Calculated properties

With PET-OMAD-S (machine-learned potential), we obtain for orthorhombic La$_{3}$In$_{2}$ [Immm, orthorhombic] an atomic volume of 30.2 Å^3/atom.
Calculations on MnGa2Se4 [I-4] with PET-OMat-S (machine-learned potential) yield an atomic volume of 25.8 Å^3/atom. Experimentally, it has a volume of 24.76 Å³/atom (diffraction).
Calculations on cubic CaZn [Pm-3m, cubic] with DFT (PBEsol) yield an atomic volume of 23.6 Å^3/atom.
Calculations on Ba6InGaO10 [I-42m] (+3% biaxial strain in the (001) plane) with CHGNet 0.3.0 (machine-learned potential) yield an atomic volume of 19.2 Å^3/atom.
With DFT (PBEsol), we obtain for orthorhombic ordered Mg$_{0.5}$Zn$_{0.5}$O [Cmmm, orthorhombic] (at p = 3 GPa) an atomic volume of 12.1 Å^3/atom.
With bond-order (force field), we obtain for trigonal ordered Cd$_{0.2}$Zn$_{0.8}$Te [P3m1, trigonal] (biaxially strained by -2% in the (0001) plane) an atomic volume of 27.9 Å^3/atom.
With DFT (LDA), we obtain for trigonal HfRuI$_{6}$ [P-31m, trigonal] an atomic volume of 32.9 Å^3/atom.
Calculations on tetragonal TiGeO$_{4}$ [I-4m2, tetragonal] (superlattice with 1/1 periodicity) with rigid-ion Morse (force field) yield an atomic volume of 10.8 Å^3/atom.
Calculations on trigonal GaBNP [P3m1, trigonal] with DFT (r2SCAN) yield an atomic volume of 11.8 Å^3/atom.
With PET-OMat-S (machine-learned potential), we obtain for Cs4Na2Li2TeSe3 [Fmm2] an atomic volume of 34.3 Å^3/atom.
Calculations on lonsdaleite (C) [P63/mmc] with DFT (PBEsol) yield an atomic volume of 5.6 Å^3/atom. Experimentally, C (P63/mmc) has a volume of 5.66 Å³/atom (diffraction).
Calculations on MgCdGe2BiAs3 [P1] with DFT (PBEsol) yield an atomic volume of 26.7 Å^3/atom.
With DFT (PBEsol), we obtain for InGaN2 [R-3m] (at 6 GPa) an atomic volume of 10.7 Å^3/atom.
Calculations on orthorhombic ScSbO$_{4}$ [Cmmm, orthorhombic] (biaxially strained by -1% in the (010) plane) with DFT (PBEsol) yield an atomic volume of 11.7 Å^3/atom.
With PET-OMAD-S (machine-learned potential), we obtain for hexagonal Ti$_{2}$Zn$_{2}$InGa [P-6m2, hexagonal] an atomic volume of 16.0 Å^3/atom.
Calculations on tetragonal ordered Ti$_{0.5}$Zr$_{1.5}$Cu [P4mm, tetragonal] with DFT (r2SCAN) yield an atomic volume of 18.3 Å^3/atom.
With HSE06+D3(BJ), we obtain for trigonal GaAsSiSe [P3m1, trigonal] an atomic volume of 22.5 Å^3/atom.
Calculations on Lu4S [R-3m] with HSEsol yield an atomic volume of 26.1 Å^3/atom.
Calculations on tetragonal SrMg$_{2}$Sb$_{2}$ [I4/mmm, tetragonal] with PBEsol+D3(BJ) yield an atomic volume of 27.0 Å^3/atom. Measurements on SrMg2Sb2 (P-3m1) find a volume of 29.96 Å³/atom (diffraction).
Calculations on CsCl-type CoFe with hybrid DFT (HSE06) yield an atomic volume of 11.8 Å^3/atom. Experiment gives CoFe (Pm-3m) a volume of 11.66 Å³/atom (diffraction).
Calculations on tetragonal NaBaAgSnSe$_{4}$ [I-4, tetragonal] with hybrid DFT (HSE06) yield an atomic volume of 29.4 Å^3/atom.
With DFT (r2SCAN), we obtain for orthorhombic CuAuIn [Imma, orthorhombic] an atomic volume of 19.1 Å^3/atom.
Calculations on alpha-Ti [P6$_{3}$/mmc, hexagonal] (uniaxial strain ∥ [0001]: +2%) with AM05 yield an atomic volume of 17.0 Å^3/atom. Measurements on unstrained Ti (P63/mmc) find a volume of 17.66 Å³/atom (diffraction).
Calculations on tetragonal Ga$_{2}$Al$_{4}$P$_{3}$Bi$_{3}$ [P-4m2, tetragonal] with AM05 yield an atomic volume of 25.7 Å^3/atom.
Calculations on rhombohedral Ti$_{2}$CoIr$_{3}$ [R-3m, rhombohedral] with AM05 yield an atomic volume of 14.5 Å^3/atom.
Calculations on Cs5AuBr4 [I4/mmm] with DFT (r2SCAN) yield an atomic volume of 48.8 Å^3/atom.
Calculations on trigonal Nb$_{3}$Co$_{2}$Cu [P-3m1, trigonal] (uniaxial strain ∥ [11-20]: +2%) with DFT (PBEsol) yield an atomic volume of 14.1 Å^3/atom.
With DFT (PBEsol), we obtain for triclinic Ag$_{2}$AlGaS$_{2}$Te$_{2}$ [P1, triclinic] an atomic volume of 24.9 Å^3/atom.
Calculations on orthorhombic CoAu$_{2}$CuSn$_{2}$ [Immm, orthorhombic] (uniaxial strain ∥ [100]: +1.5%) with DFT (PBEsol) (remark: not the ground state) yield an atomic volume of 17.3 Å^3/atom.
Calculations on tetragonal AlTlBi$_{2}$ [I-42d, tetragonal] with DFT (PBEsol) yield an atomic volume of 35.9 Å^3/atom.
With hybrid DFT (HSE06), we obtain for tetragonal SiW [P4/nmm, tetragonal] an atomic volume of 13.9 Å^3/atom.
Calculations on triclinic AsSe$_{5}$F [P1, triclinic] with r²SCAN+D3(BJ) yield an atomic volume of 26.0 Å^3/atom.